NiTiCl6 (space group R3) by revPBE -> largest spin moment on one atom 1.425 μB
CuMnVO4 (space group Cmcm) by PBE+U -> largest spin moment on one atom 4.590 μB
Mn2PtPd (space group Pmmm) by PBE -> largest spin moment on one atom 3.753 μB; vs measured: Mn2PtPd (L1_0 (CuAu-I type), Pt/Pd disordered, P4/mmm): ordered moment = 4.093 μB (for Mn, 296 K, neutron powder diffraction)
Sr3ScMnO6 (space group C2/c) by r2SCAN -> largest spin moment on one atom 3.660 μB
Mn2V3O8 (space group P63mc) by PBE+U -> largest spin moment on one atom 4.570 μB
W2TiVO8 (space group Immm), +1.2% biaxial strain in the (001) plane by HSE06 (remark: not the ground state) -> largest spin moment on one atom 1.530 μB
VCuI2H (space group P2/m), on the lattice of VCuI2F by HSE06 -> largest spin moment on one atom 2.099 μB
FeAlF5 (space group Immm), +2.25% uniaxial strain along [010] by PBE+U -> largest spin moment on one atom 3.382 μB
Sr4V6O13 (space group I-43m) by r2SCAN -> largest spin moment on one atom 1.880 μB
CuZr (space group Pm-3m) by revPBE (remark: doubtful) -> largest spin moment on one atom 0.316 μB
Ba3SrMn2O6 (space group Cc) by r2SCAN -> largest spin moment on one atom 4.260 μB
MnS (space group R-3m), +0.8% uniaxial strain along [0001] by PBE+rVV10L+U -> largest spin moment on one atom 4.530 μB, energy relative to the unstrained cell 0.333 meV/atom, uniaxial stress, positive in tension 0.849 GPa; vs measured: unstrained MnS (α, Fm-3m): ordered moment = 5 μB (for Mn, low temperature, neutron diffraction)
NiGa2S4 (space group C2/m) by rev-vdW-DF2 -> largest spin moment on one atom 1.053 μB
FeGaO2Br2, ultrathin sheet by LDA -> largest spin moment on one atom 3.798 μB
SbVS4 (space group P-6m2), on the lattice of SbNbS4 by HSE06 -> largest spin moment on one atom 1.321 μB
CrF2 (space group P21/c), -1.2% biaxial strain in the (100) plane by r2SCAN+rVV10 -> largest spin moment on one atom 3.084 μB, energy relative to the unstrained cell 0.601 meV/atom, mean in-plane stress, positive in tension -0.745 GPa; vs measured: unstrained CrF2 (distorted rutile, P21/c): ordered moment = 3.96 μB (for Cr)
Li2MgMn3O8 (space group R-3m) by PBEsol -> largest spin moment on one atom 2.739 μB; vs measured: Li2MgMn3O8 (cation-ordered cubic spinel, P4332): ordered moment = 3 μB (powder, for Mn, 1.8 K, SQUID magnetisation isotherm up to 7 T)
AgNiPO4 (space group Pnma) by r2SCAN -> largest spin moment on one atom 1.730 μB
MnZnS2 (space group Cm), +1% biaxial strain in the (001) plane by RPBE -> largest spin moment on one atom 4.058 μB
VS2, sheet, +3% biaxial strain in its plane by PBE+U -> largest spin moment on one atom 1.131 μB
Rb2CuV2O7 (space group Cc) by PBE+U -> largest spin moment on one atom 0.550 μB
Mn2SeSO8 (space group Amm2), +1% biaxial strain in the (001) plane by PBE+U -> largest spin moment on one atom 4.685 μB
MnTe (space group R-3m) by r2SCAN -> largest spin moment on one atom 4.239 μB; vs measured: MnTe (NiAs type, P63/mmc): ordered moment = 5 μB (for Mn)
CuCr2S4 (space group Fd-3m), at 1.5 GPa by HSE06 -> largest spin moment on one atom 2.975 μB